Calculated properties

compound	symmetry	case	theory	result	experiment
IrIn₅	#140	-	a learned potential, harmonic, on a structure that the potential relaxed and DFT didn't	lowest Γ-point optical phonon frequency from a machine-learned potential (negative if imaginary) 49 cm⁻¹; ω_max(Γ) (MLIP, no LO-TO splitting) 222 cm⁻¹; lowest cell-doubling zone-boundary phonon frequency (MLIP, imaginary modes shown as negative) 30 cm⁻¹; imaginary soft-mode frequency from an ML potential (most negative value, 0 if none) 0 cm⁻¹; highest phonon frequency from a machine-learned interatomic potential 227 cm⁻¹; mean phonon frequency ⟨ω⟩ (MLIP) 105 cm⁻¹	-
silver molybdate	#227	-	a learned potential, harmonic, on a structure that the potential relaxed and DFT didn't	lowest Γ-point optical phonon frequency from a machine-learned potential (negative if imaginary) 56 cm⁻¹; ω_max(Γ) (MLIP, no LO-TO splitting) 890 cm⁻¹; lowest cell-doubling zone-boundary phonon frequency (MLIP, imaginary modes shown as negative) 26 cm⁻¹; imaginary soft-mode frequency from an ML potential (most negative value, 0 if none) 0 cm⁻¹; highest phonon frequency from a machine-learned interatomic potential 897 cm⁻¹; mean phonon frequency ⟨ω⟩ (MLIP) 290 cm⁻¹	highest zone-centre phonon = 873 cm⁻¹ (powder, micro-Raman)
pyrochlore yttrium pyrogermanate	#227	-	a learned potential, harmonic, on a structure that the potential relaxed and DFT didn't	lowest Γ-point optical phonon frequency from a machine-learned potential (negative if imaginary) 96 cm⁻¹; ω_max(Γ) (MLIP, no LO-TO splitting) 781 cm⁻¹; lowest cell-doubling zone-boundary phonon frequency (MLIP, imaginary modes shown as negative) 98 cm⁻¹; imaginary soft-mode frequency from an ML potential (most negative value, 0 if none) 0 cm⁻¹; highest phonon frequency from a machine-learned interatomic potential 807 cm⁻¹; mean phonon frequency ⟨ω⟩ (MLIP) 401 cm⁻¹	-
3R-calcium digermanide	#166	-	a learned potential, harmonic, on a structure that the potential relaxed and DFT didn't	lowest Γ-point optical phonon frequency from a machine-learned potential (negative if imaginary) 148 cm⁻¹; ω_max(Γ) (MLIP, no LO-TO splitting) 238 cm⁻¹; lowest cell-doubling zone-boundary phonon frequency (MLIP, imaginary modes shown as negative) 67 cm⁻¹; imaginary soft-mode frequency from an ML potential (most negative value, 0 if none) 0 cm⁻¹; highest phonon frequency from a machine-learned interatomic potential 251 cm⁻¹; mean phonon frequency ⟨ω⟩ (MLIP) 166 cm⁻¹	-
beryllium carbide	#225	-	a learned potential, harmonic, on a structure that the potential relaxed and DFT didn't	lowest Γ-point optical phonon frequency from a machine-learned potential (negative if imaginary) 660 cm⁻¹; ω_max(Γ) (MLIP, no LO-TO splitting) 714 cm⁻¹; lowest cell-doubling zone-boundary phonon frequency (MLIP, imaginary modes shown as negative) 408 cm⁻¹; imaginary soft-mode frequency from an ML potential (most negative value, 0 if none) 0 cm⁻¹; highest phonon frequency from a machine-learned interatomic potential 985 cm⁻¹; mean phonon frequency ⟨ω⟩ (MLIP) 631 cm⁻¹	-
La₃ZrO	#221	-	a learned potential, harmonic, on a structure that the potential relaxed and DFT didn't	lowest Γ-point optical phonon frequency from a machine-learned potential (negative if imaginary) 91 cm⁻¹; ω_max(Γ) (MLIP, no LO-TO splitting) 328 cm⁻¹; lowest cell-doubling zone-boundary phonon frequency (MLIP, imaginary modes shown as negative) 38 cm⁻¹; imaginary soft-mode frequency from an ML potential (most negative value, 0 if none) 0 cm⁻¹; highest phonon frequency from a machine-learned interatomic potential 365 cm⁻¹; mean phonon frequency ⟨ω⟩ (MLIP) 146 cm⁻¹	-
Mn3WO6	R-3	-	a learned potential, harmonic, on a structure that the potential relaxed and DFT didn't	lowest Γ-point optical phonon frequency from a machine-learned potential (negative if imaginary) 68 cm⁻¹; ω_max(Γ) (MLIP, no LO-TO splitting) 813 cm⁻¹; lowest cell-doubling zone-boundary phonon frequency (MLIP, imaginary modes shown as negative) 40 cm⁻¹; imaginary soft-mode frequency from an ML potential (most negative value, 0 if none) 0 cm⁻¹; highest phonon frequency from a machine-learned interatomic potential 814 cm⁻¹; mean phonon frequency ⟨ω⟩ (MLIP) 325 cm⁻¹	-
ZnTi₃N₂	#194	element: Zn, at: M	a learned potential, harmonic, on a structure that the potential relaxed and DFT didn't	lowest Γ-point optical phonon frequency from a machine-learned potential (negative if imaginary) 68 cm⁻¹; ω_max(Γ) (MLIP, no LO-TO splitting) 602 cm⁻¹; lowest cell-doubling zone-boundary phonon frequency (MLIP, imaginary modes shown as negative) 40 cm⁻¹; imaginary soft-mode frequency from an ML potential (most negative value, 0 if none) 0 cm⁻¹; highest phonon frequency from a machine-learned interatomic potential 621 cm⁻¹; mean phonon frequency ⟨ω⟩ (MLIP) 344 cm⁻¹	-
ScTi2N3	P-3m1	element: Ti	a learned potential, harmonic, on a structure that the potential relaxed and DFT didn't	lowest Γ-point optical phonon frequency from a machine-learned potential (negative if imaginary) 210 cm⁻¹; ω_max(Γ) (MLIP, no LO-TO splitting) 621 cm⁻¹; lowest cell-doubling zone-boundary phonon frequency (MLIP, imaginary modes shown as negative) 131 cm⁻¹; imaginary soft-mode frequency from an ML potential (most negative value, 0 if none) 0 cm⁻¹; highest phonon frequency from a machine-learned interatomic potential 656 cm⁻¹; mean phonon frequency ⟨ω⟩ (MLIP) 413 cm⁻¹	-
La₃Ni₂In₇	#65	-	a learned potential, harmonic, on a structure that the potential relaxed and DFT didn't	lowest Γ-point optical phonon frequency from a machine-learned potential (negative if imaginary) 33 cm⁻¹; ω_max(Γ) (MLIP, no LO-TO splitting) 222 cm⁻¹; lowest cell-doubling zone-boundary phonon frequency (MLIP, imaginary modes shown as negative) 20 cm⁻¹; imaginary soft-mode frequency from an ML potential (most negative value, 0 if none) 0 cm⁻¹; highest phonon frequency from a machine-learned interatomic potential 233 cm⁻¹; mean phonon frequency ⟨ω⟩ (MLIP) 113 cm⁻¹	-
CsSb₂S₄	#2	-	a learned potential, harmonic, on a structure that the potential relaxed and DFT didn't	lowest Γ-point optical phonon frequency from a machine-learned potential (negative if imaginary) 45 cm⁻¹; ω_max(Γ) (MLIP, no LO-TO splitting) 482 cm⁻¹; lowest cell-doubling zone-boundary phonon frequency (MLIP, imaginary modes shown as negative) 23 cm⁻¹; imaginary soft-mode frequency from an ML potential (most negative value, 0 if none) 0 cm⁻¹; highest phonon frequency from a machine-learned interatomic potential 483 cm⁻¹; mean phonon frequency ⟨ω⟩ (MLIP) 167 cm⁻¹	-
Ta₅Si₃N	#193	-	a learned potential, harmonic, on a structure that the potential relaxed and DFT didn't	lowest Γ-point optical phonon frequency from a machine-learned potential (negative if imaginary) 84 cm⁻¹; ω_max(Γ) (MLIP, no LO-TO splitting) 648 cm⁻¹; lowest cell-doubling zone-boundary phonon frequency (MLIP, imaginary modes shown as negative) 62 cm⁻¹; imaginary soft-mode frequency from an ML potential (most negative value, 0 if none) 0 cm⁻¹; highest phonon frequency from a machine-learned interatomic potential 648 cm⁻¹; mean phonon frequency ⟨ω⟩ (MLIP) 253 cm⁻¹	-
Ti₅ON₄	#87	-	a learned potential, harmonic, on a structure that the potential relaxed and DFT didn't	lowest Γ-point optical phonon frequency from a machine-learned potential (negative if imaginary) 205 cm⁻¹; ω_max(Γ) (MLIP, no LO-TO splitting) 619 cm⁻¹; lowest cell-doubling zone-boundary phonon frequency (MLIP, imaginary modes shown as negative) 167 cm⁻¹; imaginary soft-mode frequency from an ML potential (most negative value, 0 if none) 0 cm⁻¹; highest phonon frequency from a machine-learned interatomic potential 631 cm⁻¹; mean phonon frequency ⟨ω⟩ (MLIP) 391 cm⁻¹	-
Y₂CrO₆	#121	-	a learned potential, harmonic, on a structure that the potential relaxed and DFT didn't	lowest Γ-point optical phonon frequency from a machine-learned potential (negative if imaginary) 73 cm⁻¹; ω_max(Γ) (MLIP, no LO-TO splitting) 971 cm⁻¹; lowest cell-doubling zone-boundary phonon frequency (MLIP, imaginary modes shown as negative) 17 cm⁻¹; imaginary soft-mode frequency from an ML potential (most negative value, 0 if none) 0 cm⁻¹; highest phonon frequency from a machine-learned interatomic potential 1039 cm⁻¹; mean phonon frequency ⟨ω⟩ (MLIP) 374 cm⁻¹	-
Cs₂ZrCl₄F₂	#12	-	a learned potential, harmonic, on a structure that the potential relaxed and DFT didn't	lowest Γ-point optical phonon frequency from a machine-learned potential (negative if imaginary) 43 cm⁻¹; ω_max(Γ) (MLIP, no LO-TO splitting) 542 cm⁻¹; lowest cell-doubling zone-boundary phonon frequency (MLIP, imaginary modes shown as negative) 20 cm⁻¹; imaginary soft-mode frequency from an ML potential (most negative value, 0 if none) 0 cm⁻¹; highest phonon frequency from a machine-learned interatomic potential 576 cm⁻¹; mean phonon frequency ⟨ω⟩ (MLIP) 164 cm⁻¹	-
YMg₂Au₃	#164	-	a learned potential, harmonic, on a structure that the potential relaxed and DFT didn't	lowest Γ-point optical phonon frequency from a machine-learned potential (negative if imaginary) 40 cm⁻¹; ω_max(Γ) (MLIP, no LO-TO splitting) 278 cm⁻¹; lowest cell-doubling zone-boundary phonon frequency (MLIP, imaginary modes shown as negative) 11 cm⁻¹; imaginary soft-mode frequency from an ML potential (most negative value, 0 if none) -11 cm⁻¹; highest phonon frequency from a machine-learned interatomic potential 283 cm⁻¹	-